Computed values

| compound | symmetry | system | observed | theory | remark | result |
|---|---|---|---|---|---|---|
| orthorhombic ZnSb | Pbca | - | volume = 24.41 Å³/atom (diffraction) | DFT-PBEsol | - | V/N 23.8 Å3/atom |
| 2H-tin disulfide | - | ultrathin sheet, 2 monolayers | SnS2 (P-3m1): ionisation energy = 6.54 eV | PBE+D3(BJ) | - | IP 6.72 eV |
| 2H ε-gallium selenide | - | ultrathin sheet, 4 monolayers | GaSe (two tetralayers, P-6m2): band gap = 3.0 eV (few layers, film, 2 layers, 77 K, STS) | r²SCAN+D3(BJ) | - | theoretical energy band gap 1.56 eV |
| In3PSb2 | No. 44 | (010) facet, slab thickness = 20.1 Å | - | DFT-PBEsol | - | IP 4.56 eV |
| Ga2PAs | No. 156 | (11-20) facet, slab thickness = 5.9 Å | bulk Ga2PAs (alloy, F-43m): band gap = 2.0 eV (300 K) | HSE06@PBE | - | theoretical energy band gap 1.52 eV |
| K2MnS2 | No. 72 | Ba_K, 25% Ba substitution | - | DFT-PBE | - | total spin moment per cell 9 μ_B; largest local spin magnetic moment μ_spin 3.795 μ_B |
| SnGeSe4 | No. 82 | In_Sn, 1/5 substitution | - | DFT-PBEsol | - | total spin moment per cell 0.925 μ_B; largest local spin magnetic moment μ_spin 0.115 μ_B |
| ZrTiSi4 | No. 22 | As_Si (next to 9 Si, 2 Ti and 3 Zr), 4.17% As substitution | - | WC | - | DOS within ~0.4 eV of EF 0.327 states/eV per atom |
| Hf2VS4Se2 | No. 8 | ultrathin sheet, 1 layer thick | - | PBE+D3(BJ) | - | E_f -1.18 eV/atom |
| Ga2AlAs3 | No. 44 | (010) facet, slab thickness = 18.3 Å | - | PBE0@PBE | - | IP 5.81 eV |
| zinc-blende silicon carbide | - | (110) facet, H-capped slab of thickness 15.4 Å | - | DFT-PBE | doubtful: it includes the strain energy of another functional's geometry | surface energy referenced to the bulk and molecular H2 -0.073 J m-2 |
| TiSnSe4 | No. 31 | ultrathin sheet, 1 layer thick | - | rev-vdW-DF2 | - | DOS within ~0.2 eV of EF 0.240 states/eV per atom |
| cesium tin(IV) iodide double perovskite | - | (111) facet, slab thickness = 20.0 Å | - | DFT-PBEsol | - | E_surf 0.06 J m-2 |
| nantokite (copper(I) chloride) | - | (110) facet, slab thickness = 17.3 Å | bulk CuCl (sphalerite, F-43m): band gap = 3.4 eV (4.2 K, direct) | HSEsol | doubtful: the cells may differ in a second way, such as a distortion that only some of them made, so their differences needn't come from the stated change | theoretical energy band gap 3.01 eV |
| BiSbSeTe2 | No. 10 | ultrathin sheet, 2 monolayers | - | PBE+D3(BJ) | - | theoretical energy band gap 0.41 eV |
| MoReS2Te2 | No. 44 | (110) facet, slab thickness = 5.0 Å | - | r²SCAN+rVV10 | doubtful: it includes the strain energy of another functional's geometry | E_surf 0.69 J m-2 |
| ZnAl2O4 | I41/amd | Pb substituting for Al, 1 in 8 | - | DFT-PBEsol | doubtful: it includes the strain energy of another functional's geometry | energy of substitution 7.78 eV |
| LT-TiPtGe | - | (110) facet, slab thickness = 10.5 Å | - | PET-MAD-S 1.6+D3(BJ) (machine-learned potential) | - | E_surf 2.38 J m-2 |
| SiO2 (silica) | No. 4 | (100) facet, slab thickness = 13.0 Å | - | DFT-r2SCAN | - | mean distance to the closest neighbouring atom 1.590 Å; distance between the top and bottom atomic planes of the slab 10.77 Å; minimum nearest-neighbour distance 1.529 Å |
| ScTaN2O | No. 65 | - | - | DFT-PBE | - | V/N 16.6 Å3/atom |
| FeB-type titanium monosilicide | No. 62 | Sc_Ti, 25% Sc substitution | - | DFT-PBEsol | - | DOS within ~0.4 eV of EF 0.504 states/eV per atom |
| CdS (cadmium sulfide) | No. 164 | - | CdS (wurtzite, P63mc): band gap = 2.53 eV (300 K) | DFT-PBE | - | theoretical largest gap near EF 0.530 eV; theoretical E_gap (HOMO-LUMO) 0.530 eV |
| Co2I3Cl | - | ultrathin sheet | - | optB86b-vdW | - | DOS within ~0.4 eV of EF 1.080 states/eV per atom; spin polarisation near the Fermi level -49.07 %; largest local spin magnetic moment μ_spin 2.341 μ_B |
| L10 PdPt | - | V_Pd^{0}, Pt-rich limit, 32-atom supercell | - | optB86b-vdW | doubtful: it includes the strain energy of another functional's geometry | formation enthalpy 1.09 eV |
| Ba6SiGeO10 | No. 121 | - | - | DFT-PBEsol | - | theoretical energy band gap 3.25 eV |
| CoPtNi | P3m1 | (11-20) surface, 6.6 Å film | - | DFT-r2SCAN | doubtful: it includes the strain energy of another functional's geometry | E_surf 2.05 J m-2 |
| GeSi2 | P-3m1 | neutral Ge interstitial, under -1.2% of biaxial strain in the (0001) plane ({111} on the underlying cubic axes), 54-atom cell, Ge-rich | - | vdW-DF-C09 | doubtful: it includes the strain energy of another functional's geometry | formation enthalpy 3.92 eV |
| tetragonal rutile tin dioxide | - | - | volume = 11.97 Å³/atom (diffraction) | SevenNet-l3i5 (machine-learned potential) | - | V/N 12.6 Å3/atom |
| rucklidgeite (PbBi2Te4) | - | ultrathin sheet, 1 layer thick | - | rev-vdW-DF2 | - | mean distance to the closest neighbouring atom 3.140 Å; vertical distance between the top and bottom atoms 11.41 Å; unit-cell parameter a 4.438 Å |
| ScSn3 | No. 194 | (0001) facet, slab thickness = 8.4 Å | - | DFT (LDA) | - | E_vac − EF 4.26 eV |
| MgSn5O6 | No. 6 | ultrathin sheet, 2 monolayers | - | PBE+D3(BJ) | - | theoretical energy band gap 1.28 eV |
| Sb2S3 (antimony trisulfide) | No. 166 | - | Sb2S3 (stibnite, Pnma): band gap = 1.72 eV | HSE06@PBE | - | theoretical energy band gap 0.56 eV |